First-principles data

GGA-PBEsol predicts that InAl5N6 (#156) (at 10 GPa) (remark: without LO-TO splitting) has a highest Γ-point phonon frequency of 883 cm-1.
GGA-PBE gives alpha-Ti (P63/mmc) (at 12 GPa) a density of electronic states g(E) within roughly 0.2 eV on either side of the Fermi level of 1.003 states/eV per atom and a Fermi velocity averaged over the Fermi surface of 2.873 10⁵ m/s.
PBE0@PBE predicts that K3GaP2 (#15) has a theoretical band-gap energy of 2.58 eV.
GGA-PBEsol predicts that vacancy-ordered double perovskite cesium hexaiodotellurate(IV) (-1% uniaxial strain along [111]) has a cell parameter a of 11.59 Å, a mass per unit volume of 4.929 g/cm3, a mean nearest-neighbour distance of 3.187 Å, a shortest center-to-vertex distance in the Te coordination polyhedron of 2.932 Å, a longest center-to-vertex distance in the Te coordination polyhedron of 2.932 Å and a ⟨ε⊥⟩ of 0.240 %. Experimentally, unstrained Cs2TeI6 (Fm-3m) has a = 11.589 Å (10 K, time-of-flight neutron powder diffraction). Experimentally, unstrained Cs2TeI6 (cubic, Fm-3m) has a density of 4.7 g/cm³.
GGA-PBEsol predicts that BaSrZr2O6 (#123) (+0.8% uniaxial strain along [100]) has a CBM effective mass of 0.49 m₀.
PET-OMat-S (machine-learned potential) gives NbTiSi4 (F222) a cell volume per atom of 14.5 Å3/atom.
RPBE predicts that MgZnTe2 (P3m1) (+3% biaxial strain in the (11-20) plane) has a theoretical Eg^dir of 1.028 eV.
GGA-PBE predicts that SrAl2HfO6 (#44) has a theoretical band-gap energy of 4.16 eV.
MACE-MPA-0 (machine-learned potential) predicts that RhCu3Al8 (#5) (remark: without LO-TO splitting) has a highest Γ-point phonon frequency of 335 cm-1.
PBE+D3(BJ) predicts that Ta2NbTe6 (Cm) has a shortest center-to-vertex distance in the Nb coordination polyhedron of 2.669 Å and a longest center-to-vertex distance in the Nb coordination polyhedron of 2.895 Å.
SCAN gives a sheet of CaO an ionization potential (IP) of 3.96 eV.
GGA-PBE predicts that Be3HgO4 (#121) (remark: doubtful) has a hole effective mass (harmonic mean over directions) of 2.034 m₀.
GGA-PBEsol gives Ca2PCl (P3m1) (remark: doubtful) a hole effective mass (harmonic mean over directions) of 1.181 m₀.
GGA-PBE gives SnSiO4 (#4) (remark: doubtful) an E_f of -1.98 eV/atom.
HSE06@PBE predicts that natroxalate (NaCO2) (+1% uniaxial strain along [010]) has a theoretical Eg^dir of 5.201 eV.
r²SCAN predicts that Cu2NF (#115) has a density of electronic states g(E) within roughly 0.2 eV on either side of the Fermi level of 0.317 states/eV per atom and a Fermi velocity averaged over the Fermi surface of 3.600 10⁵ m/s.